Computed values

Q: What does r2SCAN+rVV10 give for 2H-TaSe2 [P63/mmc]?
A: The volume is 22.3 Å³/atom.
Experiment gives TaSe2 (P63/mmc) a volume of 21.58 Å³/atom (diffraction).

Q: What does HSE give for cuprite copper(I) oxide?
A: The formation energy is -0.49 eV/atom.
In experiments on it, the formation enthalpy is -168.6 kJ/mol (cubic).

Q: What does r²SCAN give for Sr2CaTi3O9 (100) [P4/mmm]?
A: The surface energy is 1.21 J/m2.

Q: What does r²SCAN give for MgZn4Se5 [P3m1]?
A: The magnetic moment is 0.00 μB/atom.

Q: What does r²SCAN give for B20 cobalt monosilicide (201) [P213] (NSP calculation)?
A: The work function is 4.89 eV.
When CoSi (P213) is measured, the work function is 4.87 eV (polycrystal).

Task: estimate the r2SCAN+rVV10 result for AuSn5Se4 [I4/mmm].
Answer: bulk modulus 58 GPa

Q: What does r2SCAN (on a learned potential's structures, which DFT didn't relax again where its forces were small, with any size correction from that potential's own relaxations) give for HfVO4 [C2/m] (remark: here with no correction for the supercell's size)?
A: The migration barrier for O by vacancies along the easiest path is 0.95 eV.

Q: What does r²SCAN give for a neutral germanium-site vacancy (VGe) in Na2MgGeO4 [I-4]?
A: The change of the net moment by a vacancy is 0.00 μB.

Q: What does r2SCAN+rVV10 give for In2Bi [P63/mmc]?
A: The magnetic moment is 0.00 μB/atom.

Task: estimate the r²SCAN result for Rb2CdO2 [Pbcn].
Answer: volume 21.2 Å³/atom

Q: What does r²SCAN give for TiCd5 [Cmmm]?
A: The density is 8.31 g/cm³, the energy above competing phases is 20 meV/atom, the cohesive energy is 1.68 eV/atom and the states at Fermi level is 0.36 per eV per atom.

Q: What does r2SCAN+U give for NaLi2CrO4 [I-42m] (remark: the magnetic order is undecided)?
A: The magnetic moment is 0.00 μB/atom.